{"formula": "tetragonal Ti4Nb3", "sg": "I4/mmm", "xc": "PBEsol", "average volume per atom [Å3/atom]": 16.9}
{"formula": "orthorhombic YAlO3 (yttrium monoaluminate)", "sg": "Imma", "xc": "MACE-MPA-0 (machine-learned potential)", "average volume per atom [Å3/atom]": 10.4, "experimental value": "YAlO3 (P63/mmc): volume = 12.34 Å³/atom (diffraction)"}
{"formula": "Ti2Co3NiSiGe3", "sg": "P1", "xc": "HSE06", "average volume per atom [Å3/atom]": 13.3}
{"formula": "orthorhombic AgBC4P2N2", "sg": "Cmm2", "xc": "r²SCAN", "average volume per atom [Å3/atom]": 22.4}
{"formula": "rhombohedral Cs2Rb2ZnBi2", "sg": "R-3m", "xc": "PET-MAD-S 1.6 (machine-learned potential)", "average volume per atom [Å3/atom]": 53.6}
{"formula": "monoclinic Ca4O3F2", "sg": "C2/m", "xc": "SevenNet-0+D3(BJ) (machine-learned potential)", "average volume per atom [Å3/atom]": 15.3}
{"formula": "anatase hafnium dioxide", "sg": "I41/amd", "xc": "PBEsol", "average volume per atom [Å3/atom]": 13.8, "experimental value": "HfO2 (P21/c): volume = 11.53 Å³/atom (diffraction)"}
{"formula": "Cd2Sn2PSb3", "sg": "C2", "xc": "r²SCAN", "average volume per atom [Å3/atom]": 32.4}
{"formula": "cubic Ca8Rh", "sg": "Fm-3m", "xc": "PBEsol", "average volume per atom [Å3/atom]": 37.1}
{"formula": "monoclinic SrPb2Te3", "sg": "C2/m", "xc": "HSE06", "average volume per atom [Å3/atom]": 35.7}
{"formula": "monoclinic SnSbTe3", "sg": "P21/m", "xc": "rVV10", "average volume per atom [Å3/atom]": 34.0}
{"formula": "hexagonal Pt2AuCu", "sg": "P63/mmc", "xc": "EAM (force field)", "average volume per atom [Å3/atom]": 14.5}
{"formula": "monoclinic Ca3EuGe2As4", "sg": "Cm", "xc": "MACE-MPA-0 (machine-learned potential)", "average volume per atom [Å3/atom]": 25.0}
{"formula": "tetragonal La2Cu3ZnSn4", "sg": "P-4m2", "xc": "r²SCAN", "average volume per atom [Å3/atom]": 21.8}
{"formula": "rhombohedral AgNi3PdSn", "sg": "R3m", "xc": "GAM", "average volume per atom [Å3/atom]": 14.9}
{"formula": "orthorhombic Mg2GaSbN4", "sg": "Pmc21", "xc": "optPBE-vdW", "average volume per atom [Å3/atom]": 13.4}